Rh7Sn (Fm-3m, #225); PET-MAD-S 1.6 (machine-learned potential); bulk modulus: 228 GPa
C2HfNb (R-3m, #166), +1% (11-20) biaxial strain; PET-OMat-S (machine-learned potential); volume: 12 Å³ per atom
GeNi2SiV2 (P4mm, #99); r²SCAN+rVV10; volume: 12 Å³ per atom
AlNi2Si (Fm-3m, #225); SevenNet-l3i5 (machine-learned potential); shear modulus (Hill average): 19.23 GPa; Young's modulus (Hill average): 55.93 GPa; elastic constant C11: 208.7 GPa; elastic constant C12: 201.2 GPa; elastic constant C44: 47.68 GPa; Poisson's ratio (Hill average): 0.454
ZrHfNbN3 (P3m1), -2.25% biaxial strain in the (0001) plane; PET-OMat-S (machine-learned potential); lowest optical phonon at the zone centre (negative if imaginary): 112.5 cm⁻¹
Ag5LiO8Sb2 (P-4, #81); AM05; computed band gap: 0.0 eV
Cs2BaCaZnSe4 (Cm), +1% biaxial strain in the (010) plane; r²SCAN; lowest optical phonon at the zone centre (negative if imaginary): 26.89 cm⁻¹; mean electronic relative permittivity: 4.070; long-wavelength refractive index (mean over directions): 2.018
W3Fe (Fm-3m); GGA-PBEsol (remark: not the ground state); volume: 15 Å³ per atom
2H-NbSe2, (0001) biaxial strain, ε_∥ = +4.5%, ε_⊥ = 0; GFN1-xTB (tight binding) (remark: without LO-TO splitting); top optical phonon: 230 cm⁻¹
Ca2CdCuGa6 (C222, #21); rev-vdW-DF2 (remark: doubtful: it includes the strain energy of another functional's geometry); energy of formation: -0.4 eV per atom
Br2Cl4Rb2Zr (I4/mmm, #139), keeping the Rb2TiCl4Br2 lattice; GAM; computed smallest direct gap: 2.974 eV [experimental value: unstrained Br2Cl4Rb2Zr (alloy, Fm-3m): optical gap = 3.78 eV (optical band gap)]
NbPSi (P4/nmm, #129); MS1; volume: 15 Å³ per atom
AgHgNaSeSiTe3 (P1, #1); HSE; energy of formation: -0.4 eV per atom
BIr (Cmcm, #63); LDA; volume: 10 Å³ per atom
CHf2NZr (R3m, #160); GGA-PBEsol; energy of formation: -1.2 eV per atom
Al6BaPt (P4/mmm, #123); GGA-PBEsol; resistivity at 300 K: 14 μΩ cm
Ba4Co2Ag2CN (I4/mmm); MACE-MPA-0 (machine-learned potential) (remark: doubtful: the cell and its end members may not have kept one structure); energy of mixing from Ba2CoAgN and Ba2CoAgC in the P4/mmm structure: -8.589 meV/atom
Ta2Zr2MoP5 (P-6m2); PET-OMat-S (machine-learned potential); bulk modulus: 159 GPa
Ga2InLaPd (I-4m2, #119); SevenNet-l3i5 (machine-learned potential) (remark: without LO-TO splitting); top optical phonon: 223 cm⁻¹
ZrNiCuAl (F-43m), +1.5% biaxial strain in the (001) plane; r²SCAN; density: 6.818 g/cm³; mean distance to the nearest neighbour: 2.670 Å; shortest distance from Cu to its first shell of neighbours: 2.670 Å; longest distance from Cu to its first shell of neighbours: 2.670 Å; strain normal to the (001) plane: -1.730 %
C2PSbY4 (P-6m2, #187); PET-OMat-S (machine-learned potential); shear modulus (Hill average): 40.69 GPa; Young's modulus (Hill average): 104.9 GPa; elastic constant C11: 134.6 GPa; elastic constant C12: 62.49 GPa; elastic constant C13: 51.50 GPa; elastic constant C33: 144.2 GPa
AgCa2IrN (P4/mmm, #123); MACE-MPA-0 (machine-learned potential); highest zone-centre vibration of the computed cell: 688.1 cm⁻¹
Ge2LaMn2 (Fmmm, #69); LDA; density of states within about 0.4 eV of the Fermi level: 1.041 states/eV per atom; spin polarisation near the Fermi level: -16.82 %; largest spin moment on one atom: 2.407 μB [experimental value: Ge2LaMn2 (I4/mmm): ordered moment = 3 μB (for Mn, 2 K, neutron diffraction)]
MgSe2TeZn2 (Cmc21, #36); r²SCAN (remark: without LO-TO splitting); top optical phonon: 293 cm⁻¹